Computed values

SCAN gives InFeMn6O2 (space group Fm-3m, No. 225) a mean density of states in a window of roughly ±0.2 eV centred on EF of 0.537 states/eV per atom, a spin polarization ratio near the Fermi energy of -40.72 % and a maximum atom-resolved spin moment of 3.698 μ_B. SevenNet-0 (machine-learned potential) predicts that Sr2Bi2O7 (space group C2/m) has an average volume per atom of 20.3 Å³/atom. hybrid DFT (HSE06) gives AlCuS2 (space group P6_3/mmc, No. 194) a photon energy at which the absorption coefficient reaches 10 μm⁻¹ of 3.860 eV, a R(589 nm) of 18.04 %, a real refractive index (589 nm) of 2.477, an Im(ñ) at 589 nm of 0.000, a real refractive index (193 nm) of 2.836 and an Im(ñ) at 193 nm of 1.044. Experimentally, AlCuS2 (chalcopyrite, I-42d) has a refractive index of 2.4. DFT (PBEsol) gives RhCo6Pt (space group P-6m2) a mean density of states in a window of roughly ±0.2 eV centred on EF of 0.853 states/eV per atom, a spin polarization ratio near the Fermi energy of -34.58 %, a maximum atom-resolved spin moment of 1.705 μ_B, a MCA energy (positive for easy-axis anisotropy) of 0.053 meV per atom, a magnetocrystalline anisotropy energy per unit volume (positive values favor an easy axis) of 0.733 MJ/m³ and a μ_orb of the most magnetic element of 0.068 μ_B. DD-r²SCANH gives C28H20N2O2S2 (space group P2_1/c, No. 14) (at 1 gigapascals) a calculated band gap of 2.43 eV. M05 predicts that Zn4PbS4Te (space group Imm2, No. 44) has a calculated band gap of 2.10 eV. r²SCAN+SOC predicts that Pb3Y4Si5 (space group C2, No. 5) (remark: doubtful: it includes the strain energy of another functional's geometry) has an E_f of -0.35 eV per atom. SevenNet-0+D3(BJ) (machine-learned potential) predicts that C18H14N2O2S2 (space group P2_1/c, No. 14) has an average volume per atom of 9.4 Å³/atom. As measured, it has a volume of 10.31 Å³/atom (296 K, diffraction). DFT (PBEsol) predicts that Pb4CdS4Se (space group R3m, No. 160) has an effective mass of electrons of 0.14 m0. DFT-LDA predicts that Ga3ZnNi4La2 (space group P-4m2, No. 115) (remark: doubtful: it includes the strain energy of another functional's geometry) has an E_f of -0.50 eV per atom. DFT (r2SCAN) predicts that WC (space group P4/nmm) has an average volume per atom of 10.5 Å³/atom. When WC (P-6m2) is measured, the volume is 10.38 Å³/atom (300 K, diffraction). DFT (r2SCAN) gives ZnCd3MgS3Se2 (space group P1, No. 1) (P1 atomic arrangement with 45% mixed pairs) a relative energy vs. the Cm ordering with 37% heteroatomic pairs of -7.889 meV per atom. optB88-vdW+SOC predicts that Ni2PtCo3 (space group P2/m, No. 10) has a net magnetic moment μ of 1.10 μ_B/atom. DFT (r2SCAN) gives Al4NP2As (space group Pm) an E_f of -0.74 eV per atom. DFT (PBEsol) gives SnTaCa2O6 (space group R3, No. 146) a density of 5.975 g cm⁻³, an average distance from each atom to its closest neighbor of 2.073 angstrom, an a-axis length of 5.637 angstrom, a length of lattice vector c of 14.42 angstrom and a mean distance d_avg of the 6 nearest atoms from the Sn site of 2.245 angstrom. DFT (PBEsol) predicts that Nb2S5 (space group C2/m, No. 12) has an average first-shell bond length around the S site of 2.368 angstrom.